First-principles data

| crystal | space group | case | observed | functional | remark | result |
|---|---|---|---|---|---|---|
| Cu3CsSSe | P3m1 | - | - | DFT-LDA | doubtful | mean electron mass 0.57 m_e |
| InSbS | P21/m | - | - | DFT (PBEsol) | - | transverse speed of sound in a polycrystal 1.842 km/s; elastic Debye temperature 204.0 K |
| LaCsSe2 | R-3m | - | - | r2SCAN meta-GGA | - | energy of formation -2.10 eV/atom |
| SnPtPd2 | P4/mmm | -4.5% equibiaxial strain in (001), other strain components zero | - | LAK | doubtful: the average over energy may be far from the value at the Fermi level itself, and can even change the other way | density of states within about 0.2 eV of the Fermi level 0.263 states/eV per atom |
| ordered Ga0.5Al0.5BN2 | Cm | -1.6% isotropic strain within the (100) plane | - | r2SCAN meta-GGA | - | longest distance from N to its first shell of neighbours 1.885 Å; strain normal to the (100) plane 0.744 % |
| Ti2S | P63/mmc | - | Ti2S (Pnnm): volume 14.72 Å³/atom (diffraction) | DFT (PBEsol) | - | volume 15.5 Å³/atom |
| RhRuZrSc | F-43m | - | - | PET-OMat-S (machine-learned potential) | - | longitudinal speed of sound in a polycrystal 5.387 km/s; transverse speed of sound in a polycrystal 2.768 km/s; elastic Debye temperature 357.4 K |
| ordered Ga0.75Al0.25P0.75Sb0.25 | Amm2 | - | - | MACE-MPA-0 (machine-learned potential) | - | energy of formation -0.35 eV/atom |
| B19 AuTi | Pmma | +1% isotropic strain within the (001) plane | - | PBEsol+DMFT | - | largest lasting moment of a d shell in the paramagnet 0.603 μB; largest instantaneous moment of a d shell 1.749 μB; mass enhancement of the quasiparticles 1.648 |
| Ta3AsP2 | Fdd2 | - | - | PET-MAD-S 1.6 (machine-learned potential) | - | volume 16.2 Å³/atom |
| FeLiO3 | R-3 | - | - | mBJ | - | largest spin moment on one atom 2.374 μB |
| CsRbKIrBr6 | F-43m | - | - | HSE06 hybrid DFT | - | volume 35.5 Å³/atom |